Formula; Space group; System; observed; Functional; Remark; Result
Cs2BaPb2Te4; C2/m, monoclinic; +1.2% shear deformation between [001] and [010]; -; DFT (LDA); -; calculated min. direct gap 0.771 eV
Mo2VReTe8; Imm2, orthorhombic; -; -; evGW@r2SCAN; -; calculated min. direct gap 1.198 eV
TaNO; C2/m; +1.5% shear strain between [100] and [010]; unstrained TaNO (C2/m): smallest direct gap = 2.59 eV (powder, optical); DFT-HSE06; doubtful: the k-points may have missed a band edge, or a crossing of bands; calculated min. direct gap 3.607 eV
Hf3ZrSe8; R-3m, rhombohedral; -; -; HSE06+D3(BJ); -; "calculated min. direct gap 0.988 eV; median optical transition energy E_med 4.295 eV"
6H-Ba3SrTa2O9; -; -; -; DD-r2SCANH; -; calculated min. direct gap 6.932 eV
Ba2MgF6; I4/mmm, tetragonal; +2.25% shear deformation between [001] and [100]; -; r2SCAN+D4; -; calculated min. direct gap 7.723 eV
In4Al3P4Sb3; R3m; -; -; DFT-HSE06; -; calculated min. direct gap 0.282 eV
BaCa2CdSi2O8; P-3m1, trigonal; fixed BaCa2MgSi2O8 cell; -; DFT-PBEsol; -; calculated min. direct gap 4.514 eV